Formula & Symmetry & Method & Bulk modulus [GPa] & observed \\
\hline
Rb3InBi2 & Ibam & r2SCAN+rVV10 & 12 & - \\
Ho$_3$SnSe$_2$ & P$\bar{3}$m1, trigonal & r2SCAN+rVV10 & 72 & - \\
Ni8Zn & I4/mmm & r2SCAN+rVV10 & 216 & - \\
BaSr4O5 & C2/m & r2SCAN+U & 88 & - \\
rock-salt YSb & - & GGA-PBEsol & 66 & bulk modulus = 58 GPa (synchrotron powder X-ray diffraction under pressure) \\
Bi$_6$FeNb$_3$O$_{18}$ & P1, triclinic & r²SCAN & 71 & - \\
Rb$_2$GeS$_3$ & C2/m, monoclinic & r²SCAN & 18 & - \\
Pd$_2$Cu$_3$ & R$\bar{3}$m, rhombohedral & r²SCAN & 172 & - \\
ScRu2Sn & Fm-3m & r2SCAN+rVV10 & 191 & - \\
MgV$_5$O$_{10}$ & P$\bar{1}$, triclinic & r²SCAN & 198 & - \\
GdBO3 & C2/c & r²SCAN & 171 & GdBO3 (monoclinic pseudo-vaterite, C2/c): bulk modulus = 170 GPa (nanostructure, 300 K, synchrotron powder XRD in diamond anvil cell) \\
TiWC$_2$ & R$\bar{3}$m, rhombohedral & r²SCAN & 324 & - \\
NaMgAu5 & I-4m2 & r²SCAN & 96 & - \\
AgAu$_4$ & I4/m, tetragonal & r2SCAN+rVV10 & 156 & - \\
Sr$_2$ZnS$_3$ & Pnma, orthorhombic & GGA-PBEsol & 54 & - \\
BaMnTeO$_6$ & P312, trigonal & r²SCAN & 104 & - \\